Simulation summary

| Formula | Symmetry | System | Method | Remark | Result | measured |
|---|---|---|---|---|---|---|
| PbInFeF₆ | P3m1, No. 156 | - | r2SCAN-L | - | largest on-site spin moment 4.076 μB | - |
| HfPtS₂Se₂ | P3m1, No. 156 | - | HSE06+D3(BJ) | doubtful: it includes the strain energy of another functional's geometry | formation energy -1.07 eV/atom | - |
| LaY | P4/mmm | - | DFT (PBEsol) | - | bulk modulus B 34 GPa | - |
| Ga₂AlN₂As | Imm2, No. 44 | - | mBEEF | - | formation energy -0.50 eV/atom | - |
| Bi3GaSe6 | R3m | on the lattice of Bi3InSe6 | PET-OMAD-S+D3(BJ) (machine-learned potential) | without LO-TO splitting | ω_max(Γ) 196 cm^-1 | - |
| Au2SiSe3 | Cmc21 | - | LDA+SOC | - | computed lowest direct bandgap 1.249 eV | - |
| Mg3Te2S | Cc | at 1 GPa | vdW-DF-cx | - | V/N 29.5 Å³ per atom | - |
| NaO | P63/mmc | - | SevenNet-0 (machine-learned potential) | - | V/N 12.9 Å³ per atom | NaO (P-62m): volume = 12.48 Å³/atom (diffraction) |
| RuRh3 | P-6m2 | - | SevenNet-0 (machine-learned potential) | - | V/N 14.3 Å³ per atom | - |
| W₂MoC₃ | Cm, No. 8 | - | DFT (PBEsol) | - | formation energy -0.24 eV/atom | - |
| BaNi₂Cu₃ | P6/mmm, No. 191 | - | SG4 | - | near-Fermi-level density of states (DOS, window half-width ≈ 0.2 eV) 0.478 states/eV per atom | - |
| ZrIr₂Cu | P4/mmm, No. 123 | - | BEEF-vdW | - | V/N 15.5 Å³ per atom | - |